Calculated properties

scandium aluminate (Cm, no. 8) by rigid-ion Morse (force field) => atomic volume 11.2 A^3/atom [measured: ScAlO3 (Pnma): volume 9.30 Å³/atom (293 K, diffraction)]
8H-silicon carbide, +1% biaxial strain in the (0001) plane by DFT (PBEsol) => strain energy Es 3.711 meV/atom, half-trace of the in-plane stress tensor (compression negative) 5.709 GPa
FePdB2 (I-4m2, no. 119) by MACE-MPA-0 (machine-learned potential) => lowest optical phonon frequency at Γ (imaginary shown as negative) 99.34 cm⁻¹
zinc-blende PbTe (F-43m) by DFT (PBEsol) (remark: doubtful: it includes the strain energy of another functional's geometry) => ΔEf -0.09 eV/atom [measured: PbTe (altaite, Fm-3m): formation enthalpy -68.6 kJ/mol, or -0.355 eV/atom (298.15 K)]